Formula, Symmetry, observed, Functional, Remark, Calculated band gap [eV]
Ge2Te3, P-31m, -, HSE06+D3, -, 0.00
ordered Mg0.6Hg0.4Se, I-4m2, -, DD-r2SCANH with spin-orbit coupling, -, 1.69
Rb3Y(BO3)2, P-3m1, -, HSE06 hybrid DFT, -, 4.52
Sc3CoSi2, Pnma, -, r2SCAN meta-GGA, -, 0.00
Ho2O2Se, P-3m1, -, HSE06 hybrid DFT, 4f levels left out, 3.10
reidite (ZrSiO4), I41/a, ZrSiO4 (phase not stated): band gap 6.5 eV (approximate), r2SCAN+rVV10, -, 4.76
YBiO3, R3c, "YBiO3 (defective fluorite-type cubic, Fm-3m): smallest direct gap 3.6 eV (film, spectroscopic ellipsometry and optical transmission)", HSE06 hybrid DFT, -, 4.30
KTaO3, Pm-3m, band gap 3.5 eV (perovskite), r2SCANh, -, 3.43
Hg2BeTe3, Cc, -, r2SCAN+rVV10, -, 0.75
NaRhO2, P63/mmc, "NaRhO2 (R-3m): band gap 1.8 eV (298 K, UV-vis diffuse reflectance)", HSE06 hybrid DFT, -, 3.07
LaCrOSe2, Pnma, -, HSE06 hybrid DFT, -, 1.28
Cd5OS4, I-4, -, HSE06 hybrid DFT, -, 1.75
half-Heusler TiNiSb, -, -, GGA-PBEsol, -, 0.00
AgCu2SbS4, Pmn21, -, HSE06 hybrid DFT, -, 0.54
Cs2Pd3Se4, Fmmm, -, HSE06 hybrid DFT, -, 1.81
NaAg2AsSe4, I-42m, -, r2SCAN+rVV10, -, 0.69